(1 0 0)-oriented Rh$_5$Ta$_4$ surface (space group I4/mmm), film thickness 16.8 Å / HSE / workfunction 4.4 eV
Ba4La4Sb3As (space group Amm2) / r²SCAN / polycrystalline shear wave velocity 1.710 km s⁻¹ / Θ$_D$ (elastic) 169.8 K
Ir4RhAl5 (space group P4/mmm), (110) surface, 4.2 Å film / LDA / theoretical electronic band gap 0.0 eV
Mg3CdTe4 (space group P-4m2), Se substituting for Te (next to 2 Cd and 2 Mg), 1 in 16 / SCAN+rVV10 / theoretical largest eigenvalue gap in the neighborhood of the Fermi level 2.195 eV / theoretical energy gap between occupied and unoccupied states 2.195 eV [lab value: Mg3CdTe4 (alloy, F-43m): band gap = 2.8 eV (film)]
CuSrBaGe, (11$\bar{2}$0) surface slab, film thickness ~9 Å, plane indexed on the ordered lattice, Ca replacing the outermost Ba atoms / SOGGA / workfunction 3.0 eV
Sn$_4$In$_2$CuAu (space group P3m1) / HSE / average DOS within approximately ±0.4 eV of the Fermi level 0.416 states/eV per atom
(1 0 0)-oriented AuCuCs$_2$I$_6$ surface (space group I4/mmm), film thickness 4.0 Å / r2SCAN+D4 / ionization energy 5.1 eV
CuLuO$_3$ (space group Pnma) / r²SCAN / electron effective mass m* 1.21 m_0